* ordered Sc0.8Al0.2N [I4/mmm]: PBEsol energy of formation -1.88 eV per atom
* germanium antimonide (GeSb) [P63/mmc]: PBE energy of formation 0.17 eV per atom
* ferrous bromide (FeBr2), isolated sheet: WC (remark: doubtful: it includes the strain energy of another functional's geometry) energy of formation -0.54 eV per atom
* MgMnTe4 [P21/c]: PBEsol energy of formation -0.32 eV per atom
* PbB2SnO6 [R-3]: PBE energy of formation -1.94 eV per atom
* ordered SnBr0.5I1.5 [P3m1]: SevenNet-l3i5+D3(BJ) (machine-learned potential) energy of formation -0.86 eV per atom
* CoPt [Pm-3m]: PBEsol energy of formation 0.12 eV per atom [experimental value: CoPt (P4/mmm): formation enthalpy -25 kJ/mol (thermochemical compilation)]
* GaTiTaO6 [P42nm]: MACE-MPA-0+D3(BJ) (machine-learned potential) energy of formation -2.82 eV per atom
* CdTe2 [Pa-3]: LDA energy of formation -0.15 eV per atom
* WTaS3Se [Pm]: PBE+D3(BJ) energy of formation -0.95 eV per atom
* Sn6C5Ge [P3m1]: PET-OMAD-S (machine-learned potential) (remark: doubtful: it includes the strain energy of another functional's geometry) energy of formation 0.74 eV per atom
* HgZnSeTe [R3m]: TPSS energy of formation -0.28 eV per atom
* ZrCo6Ge3Si3 [P-6m2]: SevenNet-0 (machine-learned potential) energy of formation -0.44 eV per atom
* ordered Na0.5Li0.5Ge [Imm2]: PBEsol energy of formation 0.10 eV per atom
* wurtzite SiGe [P63mc]: LDA energy of formation 0.03 eV per atom
* wurtzite CdS [P63mc]: AM05 energy of formation -0.60 eV per atom [experimental value: formation enthalpy -162 kJ/mol (α (hexagonal), 298 K)]
* HfSnS2Se2, sheet: LDA energy of formation -0.87 eV per atom
* KAl2Ga [F-43m]: PET-MAD-S 1.6 (machine-learned potential) energy of formation 0.33 eV per atom
* ordered Ta0.5Nb0.5P [Imm2]: PBEsol energy of formation -1.06 eV per atom
* Sn4SSeTe2 [Pmm2]: PBEsol (remark: doubtful: it includes the strain energy of another functional's geometry) energy of formation -0.32 eV per atom
* Cu2InAlO4 [C2/m]: r2SCAN energy of formation -1.78 eV per atom
* Ca3Ga [Fm-3m]: SevenNet-l3i5 (machine-learned potential) energy of formation -0.15 eV per atom
* Bi2Sb2S3Se3 [R3m]: revPBE+D3 energy of formation -0.39 eV per atom
* Au2InScF6 [Fm-3m]: LDA (remark: doubtful: it includes the strain energy of another functional's geometry) energy of formation -2.06 eV per atom